Calculated properties

compound	space group	system	theory	remark	result	lab value
Bi$_3$Sb$_3$Se$_4$Te$_5$	-	V$_{\mathrm{Se}}$ (q = 0) (next to 2 Bi and 4 Sb) in a sheet, calculated in a cell of 30 atoms	DFT (PBE)	-	computed largest eigenvalue gap in the neighborhood of the Fermi level 0.417 eV; computed energy gap between occupied and unoccupied states 0.000 eV	-
PbCdSeTe	R3m	(11-20) surface, 6.5 Å film	WC	-	VBM depth below vacuum 4.99 eV	-
InAlSb2	R3m	(11-20) surface, 6.7 Å film	DFT (PBEsol)	-	VBM depth below vacuum 4.79 eV	-
PtSeTe(11$\bar{2}$0) slab	P3m1	d$_{slab}$ = 3.9 Å	PW91	-	electron affinity (EA) 4.10 eV	-
Y$_2$GeI$_2$	R$\bar{3}$m	nanosheet, 3-layer stack	PBE+D3(BJ)	-	electron affinity (EA) 4.38 eV	-
HfSiO$_4$	I$\bar{4}$m2	-	SevenNet-l3i5 (machine-learned potential)	-	volume per atom 11.5 Å^3/atom	HfSiO4 (I41/amd): volume 10.73 Å³/atom (diffraction)
HfZrTi$_2$VN$_5$	Imm2	-	r2SCAN meta-GGA	-	net spin moment 0.16 μB/atom	-
In$_3$Se$_2$S	Cm	nanosheet, 1 layer thick	PBE+D3(BJ)	doubtful	VBM depth below vacuum 6.05 eV	-